{"compound": "NaLiCu2Se2", "space_group": "Immm, No. 71", "method": "DFT-PBEsol", "remark": "without LO-TO splitting", "maximum zone-center phonon frequency (no LO-TO splitting) [1/cm]": 335}
{"compound": "molybdenum disulphide (MoS2)", "system": "two-dimensional crystal, biaxially strained in plane by +1.2%", "method": "DFT-PBE", "remark": "without LO-TO splitting", "maximum zone-center phonon frequency (no LO-TO splitting) [1/cm]": 453}
{"compound": "Al2NP", "space_group": "R3m, No. 160", "method": "DFT-PBEsol", "remark": "without LO-TO splitting", "maximum zone-center phonon frequency (no LO-TO splitting) [1/cm]": 641}
{"compound": "cubic perovskite potassium magnesium hydride", "system": "under biaxial strain of +1.5% in the (001) plane, other dimensions fixed", "method": "PBE+D3", "remark": "without LO-TO splitting", "maximum zone-center phonon frequency (no LO-TO splitting) [1/cm]": 1175}
{"compound": "ReO3-type tungsten(VI) oxide", "system": "uniaxially strained by +1.6% along [001]", "method": "WC", "remark": "without LO-TO splitting", "maximum zone-center phonon frequency (no LO-TO splitting) [1/cm]": 599}
{"compound": "Mg2ZnO3", "space_group": "P-3m1", "system": "+1.6% uniaxial strain along [0001], other dimensions held", "method": "r2SCAN+D4", "remark": "without LO-TO splitting", "maximum zone-center phonon frequency (no LO-TO splitting) [1/cm]": 630}
{"compound": "SiHfO4", "space_group": "P4/nbm", "observed": "SiHfO4 (I41/amd): highest zone-centre phonon 1018 cm⁻¹ (Raman spectroscopy)", "method": "DFT-PBEsol", "remark": "without LO-TO splitting", "maximum zone-center phonon frequency (no LO-TO splitting) [1/cm]": 904}
{"compound": "Au2NiAg", "space_group": "F-43m, No. 216", "system": "lattice fixed to that of Cu2NiAg", "method": "DFT-PBE", "remark": "without LO-TO splitting", "maximum zone-center phonon frequency (no LO-TO splitting) [1/cm]": 255}
{"compound": "GaAlP2", "space_group": "P3m1, No. 156", "system": "uniaxially strained by +0.75% along [11-20]", "method": "DFT-PBE", "remark": "without LO-TO splitting", "maximum zone-center phonon frequency (no LO-TO splitting) [1/cm]": 434}
{"compound": "Y6GaAlN8", "space_group": "P3m1, No. 156", "method": "MACE-MPA-0 (machine-learned potential)", "remark": "without LO-TO splitting", "maximum zone-center phonon frequency (no LO-TO splitting) [1/cm]": 570}
{"compound": "CdHgSeTe", "space_group": "R3m, No. 160", "system": "pressurized to 1 GPa", "method": "DFT-PBE", "remark": "without LO-TO splitting", "maximum zone-center phonon frequency (no LO-TO splitting) [1/cm]": 155}
{"compound": "HfGe2SiO8", "space_group": "Pmmm", "method": "SevenNet-l3i5 (machine-learned potential)", "remark": "without LO-TO splitting", "maximum zone-center phonon frequency (no LO-TO splitting) [1/cm]": 865}
{"compound": "In2AsSb", "space_group": "P-4m2, No. 115", "method": "PBE+D4", "remark": "without LO-TO splitting", "maximum zone-center phonon frequency (no LO-TO splitting) [1/cm]": 200}
{"compound": "Mg2AsI", "space_group": "R3m, No. 160", "system": "pressurized to 2 GPa", "method": "PET-OMAD-S (machine-learned potential)", "remark": "without LO-TO splitting", "maximum zone-center phonon frequency (no LO-TO splitting) [1/cm]": 353}
{"compound": "BaFe2ZrO6", "space_group": "P4/mmm, No. 123", "method": "rigid-ion Morse (force field)", "remark": "without LO-TO splitting", "maximum zone-center phonon frequency (no LO-TO splitting) [1/cm]": 881}
{"compound": "KMgSb", "space_group": "P4/nmm, No. 129", "method": "DFT-PBEsol", "remark": "without LO-TO splitting", "maximum zone-center phonon frequency (no LO-TO splitting) [1/cm]": 266}
{"compound": "SnGeO4", "space_group": "Cmmm, No. 65", "system": "strained +1.8% in shear between [001] and [010]", "method": "DFT-PBEsol", "remark": "without LO-TO splitting", "maximum zone-center phonon frequency (no LO-TO splitting) [1/cm]": 774}
{"compound": "Cd2Zn2S3Se", "space_group": "P3m1, No. 156", "method": "DFT-PBEsol", "remark": "without LO-TO splitting", "maximum zone-center phonon frequency (no LO-TO splitting) [1/cm]": 331}
{"compound": "AlB2-type NbB2", "space_group": "P6/mmm", "system": "+2% uniaxial strain along [0001], other dimensions held", "method": "SevenNet-l3i5 (machine-learned potential)", "remark": "without LO-TO splitting", "maximum zone-center phonon frequency (no LO-TO splitting) [1/cm]": 790}
{"compound": "cadmium(II) bromide (CdBr2)", "system": "two-dimensional crystal", "method": "PET-OMat-S (machine-learned potential)", "remark": "without LO-TO splitting", "maximum zone-center phonon frequency (no LO-TO splitting) [1/cm]": 167}
{"compound": "In4AlP4As", "space_group": "Imm2, No. 44", "method": "DFT (LDA)", "remark": "without LO-TO splitting", "maximum zone-center phonon frequency (no LO-TO splitting) [1/cm]": 407}
{"compound": "Li3Ga", "space_group": "Fm-3m, No. 225", "method": "DFT-PBEsol", "remark": "without LO-TO splitting", "maximum zone-center phonon frequency (no LO-TO splitting) [1/cm]": 388}
{"compound": "Sr2HfPbO6", "space_group": "I4/m, No. 87", "method": "MACE-MPA-0 (machine-learned potential)", "remark": "without LO-TO splitting", "maximum zone-center phonon frequency (no LO-TO splitting) [1/cm]": 724}
{"compound": "Nb2VRe", "space_group": "P2/m", "system": "-1% uniaxial strain along [010]", "method": "DFT-PBEsol", "remark": "without LO-TO splitting", "maximum zone-center phonon frequency (no LO-TO splitting) [1/cm]": 283}
{"compound": "Li3Zn", "space_group": "Fm-3m, No. 225", "system": "lattice fixed to that of Li3Au", "method": "PW91", "remark": "without LO-TO splitting", "maximum zone-center phonon frequency (no LO-TO splitting) [1/cm]": 382}
{"compound": "3R-CuRhO2", "method": "DFT-PBEsol", "remark": "without LO-TO splitting", "maximum zone-center phonon frequency (no LO-TO splitting) [1/cm]": 688}
{"compound": "GeSi2", "space_group": "I-4m2, No. 119", "system": "uniaxially strained by +2% along [001]", "method": "GFN1-xTB (tight binding)", "remark": "without LO-TO splitting", "maximum zone-center phonon frequency (no LO-TO splitting) [1/cm]": 426}
{"compound": "MnFe2Ni", "space_group": "P4mm, No. 99", "method": "PET-OMat-S (machine-learned potential)", "remark": "without LO-TO splitting", "maximum zone-center phonon frequency (no LO-TO splitting) [1/cm]": 267}
{"compound": "SrCaZrTiO6", "space_group": "Pmm2, No. 25", "method": "DFT-PBEsol", "remark": "without LO-TO splitting", "maximum zone-center phonon frequency (no LO-TO splitting) [1/cm]": 815}
{"compound": "AuNi2Sn", "space_group": "P-6m2", "method": "SevenNet-l3i5 (machine-learned potential)", "remark": "without LO-TO splitting", "maximum zone-center phonon frequency (no LO-TO splitting) [1/cm]": 266}
{"compound": "CdZn2Te3", "space_group": "P3m1, No. 156", "method": "DFT (r2SCAN)", "remark": "without LO-TO splitting", "maximum zone-center phonon frequency (no LO-TO splitting) [1/cm]": 185}
{"compound": "Zn4Se3Te", "space_group": "P3m1, No. 156", "method": "DFT (LDA)", "remark": "without LO-TO splitting", "maximum zone-center phonon frequency (no LO-TO splitting) [1/cm]": 246}